DFT results

Crystal  Space group  Case  Functional  Remark  Result  lab value
Li-Ag-Ga compound LiAg2Ga  Fm-3m, #225  (1 1 0) surface, 8.8 Å film  PBEsol  -  surface energy 0.92 J/m2  -
monoclinic NbTe2  C2/m  (010) surface, 7.2 Å film  PBE  -  mean distance to the nearest neighbour 2.679 Å; distance between the film's outermost nuclei 7.238 Å; shortest distance between two atoms 2.614 Å  -
Sr2PbO4-type cadmium stannate  -  -  PBEsol  -  lattice constant a 5.564 Å; lattice constant b 9.923 Å; lattice constant c 3.194 Å; density 7.676 g/cm³; mean distance to the nearest neighbour 2.128 Å; shortest distance between two atoms 2.057 Å  a = 5.546, b = 9.888, c = 3.193 Å (diffraction, on the paper's own axes)
Ta2TiGe2Si4  C2, #5  point defect Ti_Si (q = 0) (next to 5 Si, 2 Ta and 3 Ti), 27-atom cell  PBE  -  mean outward shift of the defect site's first shell of neighbours 0.033 Å; largest shift of a host atom 0.124 Å  -
MnFeGaAs (manganese iron gallium arsenide)  P21, #4  -  SevenNet-0 (machine-learned potential)  -  volume 13.3 Å³/atom  -
(0 1 0)-oriented GeSiC surface  Imm2, #44  6.8 Å film  PBEsol  -  surface energy 1.51 J/m2  -
HAlO2  Pa-3  -  PBE  doubtful: it includes the strain energy of another functional's geometry  energy of formation -2.07 eV/atom  HAlO2 (boehmite, Cmcm): formation enthalpy -987.4 kJ/mol (298 K)
AgNO2  Imm2  sheet, 2 layers  r2SCAN+D3(BJ)  -  mean distance to the nearest neighbour 1.469 Å; height between the outermost atoms 5.869 Å; mean spacing of the layers 3.503 Å  -
MoReS4 (molybdenum rhenium sulfide)  Cm, #8  -  PBE  -  density of states within about 0.2 eV of the Fermi level 0.436 states/eV per atom  -
wurtzite InAs  P63mc  (10-10) surface, 14.9 Å film  PBE  -  electron affinity 4.36 eV  InAs (F-43m): electron affinity 4.9 eV
RhAsI  P3m1  -  PBE+D3(BJ)  -  lowest optical phonon at the zone centre (negative if imaginary) 98.22 cm⁻¹  -
antifluorite Li2Se  Fm-3m  -  HSE06  -  theoretical band gap 3.84 eV  -
Ti6CN5  C2/m  (010) surface, 4.5 Å film  PBE  -  surface energy 2.78 J/m2  -
ordered In0.6Al0.4P0.2As0.8  Cm, #8  -  PBE  -  energy of formation -0.34 eV/atom  -
3C-SiC  F-43m  Bi substituting for Si, 1 in 16  r2SCAN  doubtful: it includes the strain energy of another functional's geometry  substitution energy 6.33 eV  -
L12 Pd3Ti  Pm-3m, #221  -  MACE-MPA-0 (machine-learned potential)  -  volume 15.1 Å³/atom  volume 13.94 Å³/atom (diffraction)
indium fluoride (InF3)  R-3c, #167  point defect Zn_In, 1 in 8  PBEsol  -  net spin moment of the cell 1 μB; largest spin moment on one atom 0.216 μB  -
Nb-Mo compound Nb2Mo3  C2/m, #12  -  rev-vdW-DF2  -  volume 16.6 Å³/atom  -
(0 1 0)-oriented Al6P4SbAs surface  Cm, #8  17.9 Å film  PBE  doubtful: it includes the strain energy of another functional's geometry  surface energy 0.92 J/m2  -
HfNbS4 (hafnium niobium sulfide)  P2/m, #10  2D sheet, 1 layer  LDA  -  work function 5.61 eV  -
MnNbC2  P63/mmc  (10-10) surface, 7.3 Å film  PBE  doubtful  work function 4.58 eV  -
Ge3SSeTe  P3m1  (11-20) surface, 5.9 Å film  PBEsol  -  surface energy 0.42 J/m2  -
Co-Al compound CoAl6  C2/m, #12  -  EAM (force field)  without LO-TO splitting  top optical phonon 337 cm-1  -
Td-tantalum iridium telluride  -  2D sheet, 2 layers  PBE+D3(BJ)  -  cleavage energy 0.62 J/m2  -
MoSSe  Cm, #8  point defect V_Mo (q = 0) (site 2 of 3), 27-atom cell  LDA  doubtful: the moment doesn't fit the electron count, so bands are partly filled on this k-mesh  theoretical widest gap near the Fermi level 0.317 eV; theoretical gap between filled and empty levels 0.000 eV  MoSSe (P3m1): band gap 1.96 eV (film, 1 layer, 13 K, scanning tunnelling spectroscopy)
Ta6AuAg  Pm-3  Cu substituting for Ag, 1 in 4  PBE  doubtful: it includes the strain energy of another functional's geometry  substitution energy -0.70 eV  -
calcium orthostannate (Ca2SnO4)  Pbam, #55  (0 1 0) surface, 4.8 Å film  PBEsol  -  ionization energy 4.77 eV  -
ZrPtSi2  Pmn21  -  optB88-vdW  doubtful: it includes the strain energy of another functional's geometry  energy of formation -0.62 eV/atom  -
ordered Al0.5In0.5B3N4  Cm, #8  -  PBEsol  -  density 4.081 g/cm³; mean distance to the nearest neighbour 1.550 Å; lattice constant a 9.011 Å; lattice constant b 5.270 Å; lattice constant c 5.503 Å; β of the conventional cell 97.06 °  -
α-germanium monosulfide  -  2D sheet, 3 layers  LDA  -  ionization energy 5.27 eV  GeS (orthorhombic (GeS-type, Pnma)): ionisation energy 5.7 eV (photoemission)
In2GaAl3N6 (indium gallium aluminum nitride)  P31m, #157  -  PBE+D3  -  hole mass (harmonic mean over directions) 0.490 m_e; energy of mixing from GaAlN2 and InAlN2 in the P3m1 structure -4.871 meV/atom  -
LiO4Br  -  point defect Cl_Br in a sheet, 1 in 4  PBEsol  -  lattice constant a 4.370 Å; height between the outermost atoms 1.908 Å; mean distance from the doped site to its 4 nearest neighbours 1.455 Å; change in area per atom -1.692 %  -